First-principles data

According to r²SCAN+rVV10, the (010) surface of Cs2Zn3S4 [Ibam] has a surface formation energy of 0.5 J/m².
At the r²SCAN+rVV10 level, Ta5S8 [C2/m] shows a formation energy from the elements of -1.2 eV/atom.
At the r²SCAN level, the ReTeSe (100) surface [F-43m] shows a surface formation energy of 0.6 J/m².
According to GGA-PBEsol, Ti5Sb3 [Pnma] has a formation energy from the elements of -0.6 eV/atom.
At the r²SCAN level, a neutral v_{B} center in calcite-type indium(III) borate shows a vacancy-induced change in total magnetic moment of 1 μB.
At the r²SCAN level, CoScSi [P4/nmm] shows an average energy of a set of vacancies of 2.31 eV.
According to r²SCAN+rVV10, AlScMgO4 [C2/m] has a shear modulus of 86 GPa and a tensile modulus of 223 GPa.
At the r²SCAN level, the Mo5Ge3 (211) surface [I4/mcm] shows an E_vac − E_F of 4.5 eV.
At the HSE level, ordered Ga1.75Al0.25O3 [P-1] shows a N_v*K* (electrons, HSE06) of 1, a HSE06 electron effective mass along the lightest direction of 0.29 m_e, a largest principal electron effective mass (HSE06) of 0.30 m_e, an assured n-type complexity factor calculated with the HSE06 hybrid functional of 1, an assured HSE06 electron DOS effective mass of 0.29 m_e and a minimum direct CB1–CB2 splitting near the CBM (HSE06, up to 5 eV) of 3.09 eV.
According to r²SCAN, a H_{i} center in AlTi3C4 [Pm-3m] has a single-atom hydrogen binding energy in the host of -0.11 eV, a V(host + one H atom) − V(host) of 2.6 Å^3 and a total magnetic moment of the cell with one extra H atom relative to the pristine cell of 0.00 μB.
According to r²SCAN, the Al3Zr3C5 (0001) surface [P63/mmc] (remark: on the Al side of (0001), nearest to Al) has a ΔE‡_diss from H2(g) (r²SCAN) of 0.3 eV and an E_TS(H2 dissociation, r²SCAN) of 0.30 eV.
According to r²SCAN, CaGa2S4 (calcium gallium sulfide) [Imma] has a mean atomic volume of 21 Å3/atom. As measured, CaGa2S4 (P21/c) has a volume of 22.55 Å³/atom (270 K, diffraction).
According to r²SCAN, Y20Si11Bi [Amm2] has a formation energy from the elements of -0.8 eV/atom.
According to r²SCAN, CoGeO3 (cobalt metagermanate) [C2/c] has a mean atomic volume of 11 Å3/atom. In the lab, it shows a volume of 11.11 Å³/atom (diffraction).
According to r²SCAN+U ΔSCF, scaled to measurement, cubic monocalcium silicate perovskite has an est. first 4f-to-5d transition energy of Ce(III) in absorption of 4.36 eV.
According to HSE, Rb2SiS3 [C2/m] has a calculated bandgap of 3.9 eV.
According to r²SCAN, beta-barium tetraborate has a mean atomic volume of 9 Å3/atom.
At the r²SCAN level, the (311) surface of ScZrOs2 [Fm-3m] shows an E_vac − E_F of 3.4 eV.
According to r²SCAN+rVV10, a neutral v_{Se} center in CdCu2GeTe2Se2 [C2] (Se-rich) has a formation energy of 2.2 eV.
At the a search for surface states (r²SCAN+rVV10) level, CuZn2GaTe4 [I-42m] (remark: may differ on a face or cut of like energy) shows a calculated extent of unoccupied surface states into the band gap of 0.00 eV, a calculated band gap narrowing due to occupied surface states of 0.00 eV and a calculated total in-gap energy width of surface states of 0.00 eV.
At the r²SCAN+rVV10 level, Li4OI2 [I4/mmm] shows a D_calc of 3.86 g/cm³, an energy above the convex hull of competing phases of 22 meV per atom and a cohesion energy of 3.37 eV/atom.
According to r²SCAN, the (121) surface of TaVW [Imma] has an E_vac − E_F of 4.2 eV.
At the r²SCAN, against HSE06's band edges level, an As_{Si} center in MgCu2SiSe3S [Cm] shows a donor level below the CBM of 1.40 eV, an acceptor level above the VBM of 1.34 eV and a depth ΔE of the deepest defect level from the closer of E_c and E_v of 0.88 eV.
At the r²SCAN level, the (111) surface of ZrVO4 [P2/c] shows a surface formation energy of 1.2 J/m².